Simulation summary

Within GGA-PBEsol, a Se substitutional on Cl in Cs2NaFeCl6 [I4/mmm] (1 in every 18 substituted) is found to have a calculated largest energy gap near the Fermi level of 0.211 eV and a calculated highest occupied to lowest unoccupied eigenvalue gap of 0.211 eV. As measured, Cs2NaFeCl6 (Fm-3m) has an optical gap of 2.1 eV (roughly, at room temperature, by optical absorption and photoluminescence, on a single crystal).